Computed values

strontium iridium aluminum silicide Sr₂Ir₂AlSi (#99)
functional: DFT (PBEsol)
V/N: 22.9 A^3/atom

nickel monosilicide (NiSi) (#59)
functional: AM05
V/N: 11.2 A^3/atom
experiment: NiSi (Pnma): volume = 12.10 Å³/atom (diffraction)

potassium strontium iodide KSrI₃ (#63), at 4 GPa
functional: DFT (PBEsol)
V/N: 35.6 A^3/atom

Ti2CSi (P63/mmc), +0.5% biaxial strain in the (0001) plane
functional: HISS
V/N: 12.6 A^3/atom